crystal & symmetry & system & expt. & method & remark & result \\
\hline
wurtzstannite copper cadmium germanium sulfide & - & uniaxial strain ε = +1.6% along [001] & unstrained Cu2CdGeS4 (orthorhombic, Pmn21): band gap 2.05 eV & HSE06 hybrid DFT & - & calculated Eg^dir 1.745 eV; strain energy per atom 1.587 meV atom⁻¹; uniaxial stress (tension positive) 1.759 GPa \\
AlB2N3 & C2/m & at 1 GPa & - & HSE06@PBE & - & calculated Eg^dir 4.522 eV \\
MgAl2PbO6 & R3 & - & - & DD-PBE0 & - & calculated Eg^dir 3.292 eV \\
C10H8BCl2N2 & P-1 & at 1 GPa & - & HSE06+D3 & - & calculated Eg^dir 0.449 eV \\
SrSe₂ & C2/c & at the lattice parameters of CaSe₂ & - & HSE06 hybrid DFT & - & calculated Eg^dir 1.309 eV \\
MgKCl₃ & R3̄ & - & - & DFT (PBEsol) & - & calculated Eg^dir 5.324 eV \\
Na₂SnS₂Te & Imm2 & at the lattice parameters of Ag₂SnS₂Te & - & PBEsol0 & - & calculated Eg^dir 3.256 eV \\
ordered Mg₀.₅Hg₀.₅S & Cm & - & - & r2SCANh & - & calculated Eg^dir 2.046 eV \\
ZrTiSnS6 & P3m1 & - & - & rev-vdW-DF2 & - & calculated Eg^dir 0.495 eV \\
C₆H₈Cl₂N₂Pd & P2/c & under biaxial strain of -1% in the (010) plane & - & HSE06 hybrid DFT & - & calculated Eg^dir 2.885 eV \\
PbSnS₂ & Amm2 & under biaxial strain of +2% in the (001) plane & - & HISS & doubtful: the k-points may have missed a band edge, or a crossing of bands & calculated Eg^dir 1.966 eV \\
Cd₂Zn₄S₅Te & P3 & - & - & r2SCAN0 & - & calculated Eg^dir 3.607 eV \\
LaLi₂BiS₄ & P2/m & - & - & vdW-DF-cx & - & calculated Eg^dir 2.259 eV \\
C4H5N3O5 & P-1 & at 2 GPa & - & TM & - & calculated Eg^dir 2.632 eV \\
Cs2O & R-3m & - & - & TASK & - & calculated Eg^dir 3.858 eV \\
C14H8S2 & P21/c & at 2 GPa & - & MGGAC & - & calculated Eg^dir 2.789 eV \\
AgAuN₂O₆ & P2 & - & - & sX-LDA & - & calculated Eg^dir 3.356 eV \\
Ga₄TeSeS₂ & - & ultrathin sheet, -0.75% uniaxial strain along the shortest lattice vector & - & MS2 & - & calculated Eg^dir 1.795 eV \\
SrCu₂O₂ & I4₁/amd & (110)-plane biaxial strain: +1.5%, cell clamped out of plane & unstrained SrCu2O2 (tetragonal, I41/amd): band gap 3.3 eV (direct) & GW (G₀W₀@r2SCAN) & - & calculated Eg^dir 2.557 eV \\
HgI & I4/mmm & - & - & rev-vdW-DF2 & - & calculated Eg^dir 1.615 eV \\
lead monoxide & P6₃mc & - & PbO (P4/nmm): smallest direct gap 2.84 eV (300 K, optical absorption) & SOGGA & - & calculated Eg^dir 1.846 eV \\
PtN2 & Pa-3 & +1.6% biaxial strain in the (001) plane & - & HSE06 hybrid DFT & - & calculated Eg^dir 2.467 eV; hole effective mass mh* harmonically averaged over directions 0.256 mₑ; strain energy per atom 12.87 meV atom⁻¹; mean in-plane stress (negative in compression) 13.57 GPa \\
Pb₂CdZnSe₄ & Pm & pressurized to 1 GPa & - & DSH & - & calculated Eg^dir 2.642 eV \\
Ti₂Pd₂InSb & Ama2 & pressurized to 2.5 GPa & - & r2SCAN0 & - & calculated Eg^dir 1.500 eV \\